First-principles data

## BaAgSbSe3 (P2_1/m, #11), (010) facet, film 12.7 angstroms in thickness
HSE06 results
computed band gap E_g: 1.78 eV

## YF3 (P-3c1), (0001) surface, 3.5 Å film
HSE06 results
computed band gap E_g: 8.36 eV

## USOCl2 (R3m, #160)
rVV10 results
computed band gap E_g: 1.00 eV

## Au3Sb2 (R-3m), (11-20) surface, 5.9 Å film
HSE06 results
computed band gap E_g: 0.00 eV

## Mg3Sc3Pd2Au (P-62m, #189), (10-10) facet, film 6.2 angstroms in thickness
HSE12 results
computed band gap E_g: 0.00 eV

## Ag6BiAsO8 (R3)
HSE06 results
computed band gap E_g: 0.00 eV

## Cu2NiAsS4 (I-42m, #121), (100) facet, film 10.4 angstroms in thickness
HISS results
remark: doubtful
computed band gap E_g: 0.37 eV

## TiNiGe, (110) film, about 8 Å thick (on the ordered crystal's own axes)
HSE06 results
computed band gap E_g: 0.43 eV

## ZrTi2SnSe8 (C2/m, #12), nanosheet, 2-layer stack
r²SCAN results
computed band gap E_g: 0.00 eV

## W2AlGaSe8 (Cm, #8)
LDA results
computed band gap E_g: 0.00 eV

## Ba4Mg3Ag (P4/mmm, #123), (110) facet, film 11.9 angstroms in thickness
HSE06 results
computed band gap E_g: 0.00 eV

## MgSc3In (Cmcm, #63), (010) facet, film 10.3 angstroms in thickness
PBEsol results
computed band gap E_g: 0.00 eV

## Sr2RuH6 (Fm-3m, #225), (110) facet, film 5.3 angstroms in thickness
HISS results
computed band gap E_g: 3.62 eV

## scheelite lutetium orthovanadate, (101) facet, film 4.5 angstroms in thickness
HSE06 results
computed band gap E_g: 5.19 eV
observed: bulk LuVO4 (I41/amd): band gap 3.79 eV (normal-incidence reflectance maximum)

## SrCuGaN (P4/nmm, #129), (100) facet, film 7.5 angstroms in thickness
HSE06 results
computed band gap E_g: 0.00 eV

## Pd4Ni4Pt (I4/mmm, #139)
HSE06 results
computed band gap E_g: 0.00 eV

## Ti3FeIr2 (P4/mmm, #123)
HSE12 results
computed band gap E_g: 0.00 eV

## SrYAuS3 (P2_1/m, #11)
HSE06 results
computed band gap E_g: 1.18 eV

## Sc2BiSbS4 (C2)
HSE06 results
computed band gap E_g: 0.00 eV

## V3Mo3Al (P-1, #2), (010) facet, film 11.3 angstroms in thickness
r²SCAN results
computed band gap E_g: 0.00 eV

## CrRh3 (P-6m2), (11-20) surface, 5.3 Å film
r²SCAN results
computed band gap E_g: 0.00 eV

## MgLa2Y (P4mm, #99), (110) facet, film 7.8 angstroms in thickness
r2SCAN+D3(BJ) results
computed band gap E_g: 0.00 eV

## Zr3MoRu2Si3 (Amm2, #38), (010) facet, film 5.9 angstroms in thickness
PBEsol results
computed band gap E_g: 0.00 eV

## AlGa5Si6P6 (Cm, #8)
r²SCAN results
computed band gap E_g: 1.26 eV